According to HSE06, chalcopyrite cadmium germanium arsenide in I4̄2d has a volume of 25.4 Å³/atom.
According to B3LYP, NaH3Se2O6 in P21/c has a volume of 13.2 Å³/atom.
According to LDA, Co2FeGa in Fm-3m has a volume of 10.8 Å³/atom. Experimentally, it has a volume of 11.80 Å³/atom (diffraction).
At the r2SCAN+D3 level, CdSc2S4 in Fd-3m shows a volume of 22.0 Å³/atom.
According to r2SCAN+rVV10, tetragonal potassium borohydride in P4₂/nmc has a volume of 11.6 Å³/atom. In the lab, it shows a volume of 12.01 Å³/atom (diffraction).
At the r²SCAN level, orthorhombic Al₂NiY in Cmcm shows a volume of 17.7 Å³/atom.
According to AM05, Ba2TiO4 in P21/c has a volume of 17.6 Å³/atom. Experiment gives it a volume of 17.61 Å³/atom (diffraction).
According to B3LYP, tetragonal strontium carbide has a volume of 19.7 Å³/atom. Experimentally, it has a volume of 19.09 Å³/atom (diffraction).
At the rev-vdW-DF2 level, layered LiO₂V shows a volume of 8.6 Å³/atom.
At the r²SCAN level, hexagonal tungsten carbide in P6̄m2 shows a volume of 10.4 Å³/atom. In experiments on it, the volume is 10.38 Å³/atom (diffraction).
According to r2SCAN+D3, monoclinic tungsten tetrachloride in C2/m has a volume of 23.3 Å³/atom.
According to HSE06, tetragonal Ga₄GePb₄S₁₂ in P4̄2₁c has a volume of 24.4 Å³/atom. Experiment gives it a volume of 23.43 Å³/atom (293 K, diffraction).
According to r2SCAN+rVV10, triclinic thallium antimony sulfide has a volume of 26.7 Å³/atom. Experimentally, TlSbS2 (P-1) has a volume of 26.66 Å³/atom (diffraction).
According to RPBE, orthorhombic barium zinc oxysulfide in Cmcm has a volume of 20.8 Å³/atom. Experiment gives it a volume of 19.47 Å³/atom (240 K, diffraction).
At the r2SCAN+rVV10 level, zinc-blende CuCl in F-43m shows a volume of 18.9 Å³/atom. In experiments on CuCl (F-43m), the volume is 19.90 Å³/atom (diffraction).
According to BLYP, monoclinic GeIn₂Na₂Se₆ in Cc has a volume of 32.7 Å³/atom. When it is measured, the volume is 28.33 Å³/atom (293 K, diffraction).